| Compound | Symmetry | Case | Method | Theoretical band gap [eV] | lab value |
|---|---|---|---|---|---|
| ordered Sn₁.₅Ge₀.₅SiN₄ | Imm2, No. 44 | - | HSE06@PBE | 2.05 | - |
| TiO₂-II | Pbcn, No. 60 | (010) in-plane biaxial strain of -3% | vdW-DF-cx | 2.62 | TiO2 (Pbcn): band gap 3.18 eV (powder, nanostructure, valence-loss EELS and UV-VIS diffuse reflectance) |
| WTa₅Cr₂N₈ | C2/m, No. 12 | FM ordering | PBE | 0.00 | - |
| ordered InTe₀.₅Se₀.₅ | Cm, No. 8 | sheared by +3.38% between the [001] and [010] axes | rSCAN | 0.66 | - |
| ScYN2 | P4/mmm | - | RPBE | 0.17 | - |
| MoSeTe | Imm2 | Imm2 order with 55% unlike pairs | BLYP | 0.80 | - |
| ordered SnS₀.₂₅Se₀.₂₅Te₀.₅ | Pm, No. 6 | - | rSCAN | 0.43 | - |
| Lu₂GaScO₆ | P4/mmm, No. 123 | at 10 GPa | HSE06 | 4.20 | - |
| ordered Sn₀.₅Si₀.₅O₂ | Cmmm, No. 65 | (010) in-plane biaxial strain of -0.5% | HSE06@PBE | 4.17 | - |
| antiperovskite Na₃OCl | - | (001) in-plane biaxial strain of -1% | LDA | 2.20 | - |
| 2H-NbSe₂ | - | - | rev-vdW-DF2 | 0.00 | band gap 0 eV (a metal, no gap) |
| ordered In₀.₅Ga₀.₅As | P3m1, No. 156 | (11-20) in-plane biaxial strain of +0.75% | HSE06 | 0.30 | unstrained In0.5Ga0.5As (alloy, F-43m): band gap 0.81 eV |